Simulation summary

Q: What does EAM (force field) give for L10 FeNi (input structure: Cmmm, No. 65)?
A: The V/N is 11.3 Å³ per atom.
Experiment gives it a volume of 11.49 Å³/atom (diffraction).

Q: What does SevenNet-l3i5 (machine-learned potential) give for InPd2Ni2Au2Ge in P3m1, trigonal (pressurized to 6 GPa)?
A: The V/N is 15.5 Å³ per atom.

Task: estimate the PBE result for Zr5CoSb9 in P4/n.
Answer: V/N 23.2 Å³ per atom

Q: What does r2SCAN give for cubic perovskite ZnKF3 (-2.4% axial strain in the [001] direction)?
A: The V/N is 13.1 Å³ per atom.
In the lab, unstrained ZnKF3 (Pm-3m) shows a volume of 13.29 Å³/atom (diffraction).

Q: What does LDA give for beta-GaSe in P63/mmc?
A: The V/N is 23.6 Å³ per atom.
Experiment gives GaSe (P63/mmc) a volume of 24.13 Å³/atom (diffraction).

Q: What does PBEsol give for NiRuSi2 in P2_1, monoclinic (-2% axial strain in the [001] direction)?
A: The V/N is 11.9 Å³ per atom.

Task: estimate the PBE+D3(BJ) result for 1T-TaSe2 in P-3m1 (-2.25% biaxial strain in the (0001) plane).
Answer: V/N 20.3 Å³ per atom
Measurements on unstrained TaSe2 (P63/mmc) find a volume of 21.67 Å³/atom (diffraction).

Task: estimate the PBEsol result for Ni2CoFe in Pmm2, orthorhombic ((001) in-plane biaxial strain of -2%).
Answer: V/N 10.4 Å³ per atom

Task: estimate the r2SCAN result for ordered Zr0.5Hf0.5O2 in P2_1/c, monoclinic.
Answer: V/N 12.7 Å³ per atom

Task: estimate the PBEsol result for SnWO5 in Cc (-2% uniaxial strain along [010]).
Answer: V/N 11.9 Å³ per atom

Task: estimate the PET-OMAD-S+D3(BJ) (machine-learned potential) result for SrBa3H6N2Se12 in P-6, hexagonal (pressurized to 8 GPa).
Answer: V/N 18.0 Å³ per atom

Q: What does MACE-MPA-0+D3(BJ) (machine-learned potential) give for ZnCaCd2Mg2Se6 in Cm, monoclinic?
A: The V/N is 27.8 Å³ per atom.

Q: What does PET-OMAD-S (machine-learned potential) give for GaAlB2N4 in R3m?
A: The V/N is 8.4 Å³ per atom.

Task: estimate the PBE result for ordered Cu2Sb0.5As0.5 in P4mm, tetragonal.
Answer: V/N 15.7 Å³ per atom

Q: What does PBEsol give for SnRbCsBr3I3 in C2, monoclinic?
A: The V/N is 38.7 Å³ per atom.

Q: What does PBEsol give for PtCo3Fe4 in Cmmm, orthorhombic (+2% axial strain in the [010] direction)?
A: The V/N is 11.7 Å³ per atom.

Q: What does PBEsol give for ZrSiO4 in P4/nbm, tetragonal?
A: The V/N is 9.7 Å³ per atom.
Experimentally, ZrSiO4 (I41/amd) has a volume of 10.99 Å³/atom (diffraction).

Q: What does PET-OMat-S (machine-learned potential) give for Ga3La in Pm-3m, cubic?
A: The V/N is 22.5 Å³ per atom.

Q: What does PBE give for ordered Si0.5Ge0.5 in P2_1/m, monoclinic?
A: The V/N is 22.1 Å³ per atom.

Task: estimate the MACE-MPA-0 (machine-learned potential) result for ordered Sn0.5Si0.5O2 in F-43m, cubic (pressurized to 0.5 GPa).
Answer: V/N 22.8 Å³ per atom

Q: What does PBEsol give for Al4In2N5P in P3m1, trigonal?
A: The V/N is 13.5 Å³ per atom.

Q: What does PET-OMat-S (machine-learned potential) give for ordered SnS1.25Se0.75 in Cm, monoclinic (-2.4% axial strain in the [010] direction)?
A: The V/N is 25.2 Å³ per atom.

Q: What does PBEsol give for AlGaAsSb in R3m, rhombohedral?
A: The V/N is 25.7 Å³ per atom.

Task: estimate the CHGNet 0.3.0 (machine-learned potential) result for HfZrPb2O6 in Pmm2, orthorhombic (+0.8% axial strain in the [001] direction).
Answer: V/N 15.0 Å³ per atom